WO3 (Pm-3m), +1.5% biaxial strain in the (110) plane | r2SCAN meta-GGA | theoretical minimum direct band gap: 1.926 eV; vs measured: unstrained WO3 (P21/c): smallest direct gap 3.5 eV (direct optical gap, photoelectrochemical)
CdI2-type MgCl2 | SevenNet-0+D3(BJ) (machine-learned potential) | average volume per atom: 22.5 Å^3/atom; vs measured: volume 22.68 Å³/atom (diffraction)
double perovskite ScPb2SbO6, (111) biaxial strain, ε = -0.5% | DFT (PBE) (remark: doubtful: the cells may differ in a second way, such as a distortion that only some of them made, so their differences needn't come from the stated change) | a: 8.198 angstrom | calculated density: 8.165 g cm⁻³ | ⟨dNN⟩: 2.152 angstrom | minimum first-shell distance around Sb: 2.004 angstrom | longest Sb bond length in the first coordination shell: 2.004 angstrom | relative change in the (111) interplanar spacing: 1.232 %; vs measured: unstrained ScPb2SbO6 (double perovskite, Fm-3m): a = 8.105 Å
Ta2CrN3 (P-62m), at 3 GPa | DFT (PBEsol) | mean density of states in a window of roughly ±0.2 eV centred on EF: 0.311 states/eV per atom | spin polarization around the Fermi energy: 60.83 % | maximum site-projected spin moment: 1.601 μB
TiVGeSi3 (C2, No. 5), -3.6% [100] uniaxial strain | SevenNet-l3i5 (machine-learned potential) | E(ε) − E(0): 10.84 meV/atom | uniaxial tensile stress (negative in compression): -7.124 GPa
ScInGa2O6 (Cm, No. 8), (001) biaxial strain, ε = +3% | DFT (PBEsol) | theoretical Eg: 1.90 eV
Co2Ni3Si10 (R-3m, No. 166), +1% [0001] uniaxial strain | DFT (PBEsol) | mean density of states in a window of roughly ±0.4 eV centred on EF: 0.190 states/eV per atom | E(ε) − E(0): 1.006 meV/atom | uniaxial tensile stress (negative in compression): 2.550 GPa
wurtzite AlSb, (11-20) biaxial strain, ε = -1% | DFT (PBEsol) | E(ε) − E(0): 2.028 meV/atom | ⟨σ∥⟩ (tension positive): -1.083 GPa
PbSi3C2Ge2 (P3m1, No. 156) | r2SCAN+rVV10 (remark: doubtful) | mean density of states in a window of roughly ±0.2 eV centred on EF: 0.147 states/eV per atom
GaAl3N4 (P-43m), -3% biaxial strain in the (001) plane | DFT (PBE) | average volume per atom: 10.7 Å^3/atom
WMoS4, sheet | revPBE | VBM depth below vacuum: 5.71 eV
NaLi2CuTiSe4 (P-42m) | DFT (PBE) (remark: doubtful) | orientationally averaged effective hole mass (harmonic average): 1.542 mₑ
RuNi3Si4 (Pm, No. 6) | DFT (PBEsol) | enthalpy of formation: -0.62 eV atom⁻¹
MgCd2ZnS4 (P3m1, No. 156) | DFT (PBEsol) | calculated density: 4.025 g cm⁻³ | ⟨dNN⟩: 2.422 angstrom | a: 4.005 angstrom | lattice parameter c: 13.15 angstrom | mean distance between the sulfur site and the 4 closest atoms: 2.459 angstrom
GeSb2S4 (R3m, No. 160) | HSE06 hybrid DFT (remark: doubtful: the step to a band edge, which was taken from another method's bands, may not hold here) | theoretical minimum direct band gap: 0.224 eV
Sn2S2TeSe (P3m1, No. 156) | r2SCAN meta-GGA (remark: doubtful: it includes the strain energy of another functional's geometry) | enthalpy of formation: -0.32 eV atom⁻¹
In5P4As (I-4, No. 82) | PBE+D3 | theoretical minimum direct band gap: 0.362 eV
Co5Pd (P-3m1, No. 164), -2.4% [1-100] uniaxial strain | EAM (force field) | average volume per atom: 11.8 Å^3/atom
HfS2, two-dimensional structure | HSEsol | VBM depth below vacuum: 7.02 eV
TaNb3P4 (Cmmm, No. 65) | PET-OMat-S (machine-learned potential) | shear modulus (VRH average): 75.05 GPa | E_VRH: 197.6 GPa
Ge, two-dimensional structure | r2SCAN meta-GGA (remark: doubtful) | electron work function: 4.88 eV
NbIr3 (Pm-3m), at 7.5 GPa | DFT-LDA | second-order elastic constant C44: 292.8 GPa | Poisson's ratio (Hill): 0.250 | speed of sound (longitudinal, polycrystalline): 6.066 km s⁻¹ | shear sound speed (polycrystalline): 3.502 km s⁻¹ | θD from elastic constants: 477.0 K
rosiaite-type PbSb2O6, under biaxial strain of +2.4% in the (10-10) plane, other dimensions fixed | r2SCAN meta-GGA | theoretical Eg: 2.57 eV; vs measured: PbSb2O6 (P-31m): optical gap 3.54 eV (taking the edge as indirect, at an unstated temperature, by diffuse reflectance, on a powder)
CoNi4Si10 (I4/mmm, No. 139), (001) biaxial strain, ε = +0.5% | DFT (PBE) | mean density of states in a window of roughly ±0.4 eV centred on EF: 0.251 states/eV per atom | E(ε) − E(0): 0.193 meV/atom | ⟨σ∥⟩ (tension positive): 0.713 GPa